Simulation summary

When monoclinic Sr₂SnO₂SeS (space group Cm) ((100) in-plane biaxial strain of -0.5%) is calculated with r²SCAN+SOC, the theoretical minimum vertical band gap is 2.645 eV. We ran HSE06 on trigonal SnBi₄S₇ (space group P3̄m1) (uniaxially strained by +1.2% along [112̄0]) and found that its theoretical minimum vertical band gap is 1.132 eV. We ran PBEsol on triclinic InBiTa₂O₈ (space group P1̄) and found that its theoretical minimum vertical band gap is 3.161 eV. We ran DD-r²SCANH on w-BN (space group P6₃mc) (shear strain of +0.75% between the [112̄0] and [11̄00] directions) and found that its theoretical minimum vertical band gap is 10.96 eV. As measured, BN (hexagonal (h-BN), P63/mmc) has a smallest direct gap of 6.4 eV (film, 300 K, photocurrent spectroscopy). We ran LDA on InGa5Se5S (space group Cm) (at 3 GPa) and found that its theoretical minimum vertical band gap is 0.706 eV. We ran SCAN on orthorhombic LiHfNO (space group Pmmn) (fixed LiTiNO cell) and found that its theoretical minimum vertical band gap is 1.442 eV. When trigonal Al₂WO₆ (space group P3̄1m) (under 10 GPa pressure) is calculated with B3PW91, the theoretical minimum vertical band gap is 4.697 eV. When tetragonal HfThBr₈ (space group I4̄m2) (fixed HfThCl₈ cell) is calculated with HSE06, the theoretical minimum vertical band gap is 3.668 eV. When AgAlO2 (space group I-42d) is calculated with DD-r²SCANH, the theoretical minimum vertical band gap is 3.410 eV. We ran DD-RSH-CAM on H3OCl (space group R3m) and found that its theoretical minimum vertical band gap is 9.315 eV. We ran vdW-DF3-opt2 on trigonal SnZr₂S₃Se₃ (space group P3m1) and found that its theoretical minimum vertical band gap is 1.168 eV. When tetragonal SiGe₃O₈ (space group P4̄) ((001) in-plane biaxial strain of -2.4%) is calculated with r²SCAN+D3(BJ), the theoretical minimum vertical band gap is 4.981 eV. We ran MVS on monoclinic Hf₄S₅Te₃ (space group Pm) (uniaxially strained by -0.8% along [100]) and found that its theoretical minimum vertical band gap is 0.463 eV. When trigonal MgZnO₂ (space group P3̄m1) ([0001] axis strained by +1%, remaining dimensions unchanged) is calculated with HSE06, the theoretical minimum vertical band gap is 3.639 eV. In experiments on MgZnO2 (alloy, P63mc), the band gap is 4.5 eV (film). We ran HSE06+D3(BJ) on monoclinic Ga₄TeSeS₂ (space group Cm) ((100) in-plane biaxial strain of -1%) and found that its theoretical minimum vertical band gap is 1.868 eV, its energy relative to the unstrained structure is 1.878 meV per atom and its avg. in-plane stress (+ = tension) is -1.284 GPa. When tetragonal NaAlGeO₄ (space group I4̄) is calculated with GW (G0W0@HSE06), the theoretical minimum vertical band gap is 7.916 eV. When monoclinic MgPb₂SnSe₄ (space group C2/m) is calculated with PBEsol, the theoretical minimum vertical band gap is 0.414 eV. We ran MN15-L on hexagonal AgLaO₂ (space group P6₃/mmc) and found that its theoretical minimum vertical band gap is 2.336 eV. We ran DSH on LaYTl2S4 (space group P2/m) (+2.4% biaxial strain in the (001) plane) and found that its theoretical minimum vertical band gap is 2.950 eV. When cubic NbRhSn (space group F4̄3m) ([111] axis strained by +1.5%, remaining dimensions unchanged) is calculated with r²SCANh, the theoretical minimum vertical band gap is 1.571 eV. We ran revTPSS on rhombohedral Sc₂In₂AlN₅ (space group R3̄m) (under 1.5 GPa pressure) and found that its theoretical minimum vertical band gap is 1.857 eV. We ran GW (G0W0@r²SCAN) on triclinic Al₄Se₄BrClI₂ (space group P1) (fixed Al₄Te₄BrClI₂ cell) and found that its theoretical minimum vertical band gap is 4.119 eV. When rhombohedral ScInN₂ (space group R3̄m) is calculated with HSE06, the theoretical minimum vertical band gap is 3.820 eV. When monoclinic YK₂BiSeS₃ (space group Pm) is calculated with M11, the theoretical minimum vertical band gap is 7.309 eV.